According to DFT (r2SCAN), AlIn2Sc3N6 [P-3m1, No. 164] has a ΔHf of -1.23 eV atom⁻¹.
According to DFT (LDA), Pt5Co [P-62m, No. 189] has a density of states within about 0.2 eV of the Fermi energy of 1.577 states/eV per atom, a spin polarization ratio near the Fermi energy of -30.71 % and a maximum local spin moment of 1.997 μ_B.
According to DFT (PBEsol), Zn2HgMgSe4 [R3m, No. 160] (remark: without LO-TO splitting) has a top zone-centre optical mode of 303 cm^-1.
According to hybrid DFT (HSE06), orthorhombic NiGe (+1.6% (010) biaxial strain, out-of-plane dimension fixed) (remark: without LO-TO splitting) has a top zone-centre optical mode of 262 cm^-1.
According to HLE17, MgSb2 [Pna21, No. 33] (remark: doubtful) has a direction-averaged hole mass mh (harmonic mean) of 0.862 m₀.
According to DFT (r2SCAN), CuKCl2 [I-42d, No. 122] (biaxial ε∥ = +0.75%, (001) plane) has a unit-cell parameter a of 7.169 Å, a c of 7.491 Å, a crystallographic density Dx of 2.994 g/cm^3, an average nearest-neighbor distance of 2.540 Å, a shortest Cl nearest-neighbour distance of 2.336 Å and a longest Cl–X distance (X = first-shell neighbor) of 2.336 Å.
According to DFT (PBEsol), InAgSiS4 [I-4, No. 82] has a ΔHf of -0.55 eV atom⁻¹.
According to Stillinger-Weber (force field), ZnCd3S2Se2 [R3m, No. 160] has a frequency of the lowest Γ-point optical mode (negative values denote imaginary frequencies) of 56.66 cm^-1.
According to DFT (r2SCAN), Nb2C [P-3m1, No. 164] (under uniaxial strain of -2.4% in the [0001] direction) has a density of states within about 0.2 eV of the Fermi energy of 0.384 states/eV per atom, a Fermi-surface average of vF of 3.379 10⁵ m/s, a strain energy of 10.78 meV/atom and a stress along the uniaxial loading direction (positive for tension) of -10.02 GPa.
According to hybrid DFT (HSE06), InPtPdTi [F-43m, No. 216] has a computed band gap Eg of 0.00 eV.
At the MACE-MPA-0 (machine-learned potential) level, Ge3C5 [P1, No. 1] shows a bulk elastic modulus of 99 GPa.
At the DFT (r2SCAN) level, NbBa2S2Se2 [I4/mmm, No. 139] shows a density of states within about 0.2 eV of the Fermi energy of 0.535 states/eV per atom.
According to PET-OMAD-S (machine-learned potential), Cu4Hg4As3P [I4mm, No. 107] has an average volume per atom of 17.7 Å³/atom.
According to PET-OMAD-S (machine-learned potential), SnAu2BaS2Se2 [C2, No. 5] (same cell size and shape as BaAg2SnS2Se2) (remark: without LO-TO splitting) has a top zone-centre optical mode of 318 cm^-1.
At the hybrid DFT (HSE06) level, BaCd2Ge2 [Fmmm] shows an average volume per atom of 25.2 Å³/atom. Experimentally, BaCd2Ge2 (I4/mmm) has a volume of 25.03 Å³/atom (298 K, diffraction).
At the rVV10 level, TaSn2Se4Te2 [P3m1, No. 156] shows a ΔHf of -0.28 eV atom⁻¹.
According to DFT (PBEsol), InB3Sb4 [P-4m2, No. 115] has an average volume per atom of 21.2 Å³/atom.
According to PET-OMAD-S (machine-learned potential), TiHf2N2 [R-3m, No. 166] has an average volume per atom of 12.7 Å³/atom.
According to PBEsol+SOC, Ni2ZrMg [Fm-3m, No. 225] has a density of states within about 0.2 eV of the Fermi energy of 0.715 states/eV per atom and a Fermi-surface average of vF of 4.493 10⁵ m/s.
According to OFR2, GaRuSr2 [R3m, No. 160] (under an applied pressure of 1.5 GPa) has a density of states within about 0.2 eV of the Fermi energy of 0.850 states/eV per atom and a Fermi-surface average of vF of 3.384 10⁵ m/s.
At the MACE-MPA-0 (machine-learned potential) level, RuCs2O2Cl4 [I4/mmm, No. 139] shows an average volume per atom of 33.3 Å³/atom.
According to DFT (r2SCAN), Ac4Se3STe2 [Cm, No. 8] has an average volume per atom of 35.5 Å³/atom.
At the hybrid DFT (HSE06) level, Mn2SnS4 [Cmmm] (+2.25% shear strain between [010] and [100]) shows a net spin moment of 0.00 μB/atom.
At the SevenNet-0 (machine-learned potential) level, InLu5 [P4/mmm, No. 123] shows an average volume per atom of 28.3 Å³/atom.